Task: estimate the GGA-PBE result for orthorhombic Li₂SbNbO₆ in No. 38.
Answer: E_form -1.95 eV atom⁻¹

Task: estimate the GGA-PBE result for rhombohedral NaBiS₂ in No. 166 ((0001) plane strained biaxially by -0.5%).
Answer: strain energy 0.426 meV atom⁻¹ and average in-plane normal stress (+ tensile, − compressive) -0.470 GPa

Task: estimate the PBE0 result for cubic K₃RbNa₄Te₄ in No. 215.
Answer: theoretical bandgap 3.54 eV

Q: What does AM05 give for Nb2CP in P63/mmc?
A: The volume per atom is 13.4 A^3/atom.

Task: estimate the rVV10 result for monoclinic TaZrTe₄ in No. 10.
Answer: E_form -0.53 eV atom⁻¹

Q: What does WC give for TaVC in P3m1?
A: The DOS near EF (about ±0.2 eV) is 0.389 states/eV per atom and the mean carrier speed at the Fermi energy is 2.578 10⁵ m/s.

Task: estimate the PET-OMAD-S (machine-learned potential) result for Sn3STe2 in P3m1 (P3m1 order with 33% unlike pairs).
Answer: E_rel (reference: P3̄m1 ordering, 33% unlike pairs) -0.001 meV atom⁻¹

Q: What does PET-OMat-S (machine-learned potential) give for orthorhombic AuCuSn₂ in No. 58 ((100) plane strained biaxially by -1.5%)?
A: The strain energy is 3.772 meV atom⁻¹ and the average in-plane normal stress (+ tensile, − compressive) is -1.960 GPa.

Q: What does GGA-PBE give for YCu in Pm-3m (remark: without LO-TO splitting)?
A: The highest Γ-point phonon frequency is 141 cm⁻¹.

Q: What does DFT-LDA give for rhombohedral KDyS₂ in No. 166?
A: The theoretical bandgap is 0.00 eV.

Task: estimate the GGA-PBE result for RuRhAl2 in Fm-3m.
Answer: volume per atom 13.5 A^3/atom

Task: estimate the TPSS result for tetragonal LaMn₂Ge₂ in No. 139.
Answer: DOS near EF (about ±0.2 eV) 0.644 states/eV per atom, spin polarization around the Fermi energy -40.03 % and maximum local spin moment 2.287 Bohr magnetons
When it is measured, the ordered moment is 3 μB (for Mn, 2 K, neutron diffraction).

Task: estimate the GGA-PBE result for triclinic YInGeSiO₇ in No. 1 (+2% biaxial strain parallel to (001), zero out-of-plane strain).
Answer: average nearest-neighbor distance 1.804 Å, shortest Ge nearest-neighbour distance 1.770 Å and first-shell Ge bond distance (max.) 1.783 Å

Task: estimate the GGA-PBE result for rhombohedral InGaPAs in No. 160 (+2% biaxial strain parallel to (0001), zero out-of-plane strain).
Answer: strain energy 8.428 meV atom⁻¹ and average in-plane normal stress (+ tensile, − compressive) 2.656 GPa

Q: What does GGA-PBEsol give for tetragonal ordered InP₀.₅As₀.₅ in No. 115 (uniaxial strain ∥ [001]: +2.25%)?
A: The unit cell dimension a is 4.203 Å, the lattice constant c is 6.108 Å, the ρ is 5.163 g/cm^3, the average nearest-neighbor distance is 2.583 Å, the shortest In nearest-neighbour distance is 2.568 Å and the first-shell In bond distance (max.) is 2.628 Å.

Task: estimate the optB88-vdW result for MgZnO2 in P4/mmm (remark: doubtful: it includes the strain energy of another functional's geometry).
Answer: E − E(R3̄m ordering) -3.388 meV atom⁻¹